First-principles data

Q: What does SCAN+rVV10 give for a (110)-oriented ScPt2In surface (No. 123) (film 7.3 angstroms in thickness)?
A: The calculated VBM–CBM gap is 0.0 eV.

Q: What does HSE06 give for a (100)-oriented In5GaAs2Sb4 surface (No. 5) (film 20.1 angstroms in thickness)?
A: The calculated VBM–CBM gap is 0.6 eV.

Task: estimate the HISS result for Pd8Cd7AuBi2 (No. 5).
Answer: calculated VBM–CBM gap 0.0 eV

Q: What does B3PW91 give for Cs4SSe (No. 166)?
A: The calculated VBM–CBM gap is 3.2 eV.

Q: What does vdW-DF-C09 give for a (001)-oriented Ca2AgGaN surface (No. 11) (film 14.7 angstroms in thickness)?
A: The calculated VBM–CBM gap is 0.0 eV.

Task: estimate the HSE06 result for a (001)-oriented RaAg2SiSe4 surface (No. 23) (film 8.4 angstroms in thickness).
Answer: calculated VBM–CBM gap 2.6 eV

Task: estimate the SCAN result for Sc3BiSe6 (P21/m).
Answer: calculated VBM–CBM gap 1.4 eV

Q: What does r2SCAN give for a (100)-oriented Pd3Au2AgSn6 surface (No. 12) (film 13.2 angstroms in thickness)?
A: The calculated VBM–CBM gap is 0.0 eV.

Q: What does HSE06 give for a (001)-oriented IrRh2 surface (No. 141) (film 22.8 angstroms in thickness)?
A: The calculated VBM–CBM gap is 0.0 eV.

Q: What does SOGGA11 give for Ni2CuIn2 (No. 164)?
A: The calculated VBM–CBM gap is 0.0 eV.

Q: What does r2SCAN give for a (110)-oriented LiVSi2O6 surface (No. 15) (film 12.5 angstroms in thickness)?
A: The calculated VBM–CBM gap is 0.4 eV.

Q: What does PBEsol+DMFT give for a (100)-oriented antiperovskite Cr3NAs surface (film 5.3 angstroms in thickness)?
A: The calculated VBM–CBM gap is 0.0 eV.

Q: What does N12 give for an ultrathin sheet of CrPd2O6 (No. 12) (2 monolayers)?
A: The calculated VBM–CBM gap is 0.0 eV.

Q: What does optB86b-vdW give for a (001)-oriented Sn2HgBi2 surface (No. 2) (film 5.7 angstroms in thickness)?
A: The calculated VBM–CBM gap is 0.0 eV.

Task: estimate the HSE06 result for MgHfRhGa (No. 216).
Answer: calculated VBM–CBM gap 0.0 eV

Q: What does HISS give for a (100)-oriented FeIr2Pt surface (No. 119) (film 7.6 angstroms in thickness)?
A: The calculated VBM–CBM gap is 0.0 eV.

Task: estimate the HSE06 result for a (101)-oriented iron indium sulfide surface (No. 121) (film 4.9 angstroms in thickness) (remark: doubtful).
Answer: calculated VBM–CBM gap 2.1 eV
Measurements on bulk FeIn2S4 (alloy, Fd-3m) find a band gap of 1.45 eV (80 K, optical transmission).

Q: What does HSE06 give for a (001)-oriented K2NaNbSe4 surface (No. 121) (film 10.9 angstroms in thickness)?
A: The calculated VBM–CBM gap is 2.3 eV.

Q: What does PBEsol give for TaCo3Al2 (No. 123)?
A: The calculated VBM–CBM gap is 0.0 eV.

Q: What does SG4 give for the (100) surface of Sr3Mg2Zn7 (C2/m) (9.3 Å film)?
A: The calculated VBM–CBM gap is 0.0 eV.

Q: What does r2SCAN give for Au2C3SeS2 (P-1)?
A: The calculated VBM–CBM gap is 0.0 eV.

Q: What does evGW0@r²SCAN give for Al2SnBr6 (No. 146) (remark: doubtful: the step to a band edge, which was taken from another method's bands, may not hold here)?
A: The calculated VBM–CBM gap is 4.3 eV.

Task: estimate the r2SCAN result for the (10-11) surface of Ni2CuGe4 (R-3m) (9.8 Å film).
Answer: calculated VBM–CBM gap 0.0 eV

Task: estimate the HISS result for a (10-10)-oriented Sc3ZnAl3Si2 surface (No. 189) (film 17.4 angstroms in thickness).
Answer: calculated VBM–CBM gap 0.0 eV

Task: estimate the HISS result for a (100)-oriented PtTe5 surface (No. 10) (film 15.3 angstroms in thickness).
Answer: calculated VBM–CBM gap 0.0 eV

Q: What does PBEsol give for a (001)-oriented FeB-type zirconium monogermanide surface (film 5.4 angstroms in thickness)?
A: The calculated VBM–CBM gap is 0.0 eV.
When bulk ZrGe (Pnma) is measured, the band gap is 0 eV (metallic, no gap).

Q: What does r2SCAN give for Hf4MoWPb2 (P4/mmm)?
A: The calculated VBM–CBM gap is 0.0 eV.

Task: estimate the r2SCAN result for B2 YRh (Pm-3m).
Answer: calculated VBM–CBM gap 0.0 eV

Q: What does HSE06 give for the (11-20) surface of CsRbY2Se4 (P-6m2) (4.2 Å film)?
A: The calculated VBM–CBM gap is 3.5 eV.

Q: What does r2SCAN give for Fe4Sb4Se3S (P1)?
A: The calculated VBM–CBM gap is 0.7 eV.

Task: estimate the HSE06 result for CdHg2Te3 (F222).
Answer: calculated VBM–CBM gap 0.0 eV

Task: estimate the TASK result for BeZnCuGaSe4 (No. 82).
Answer: calculated VBM–CBM gap 2.2 eV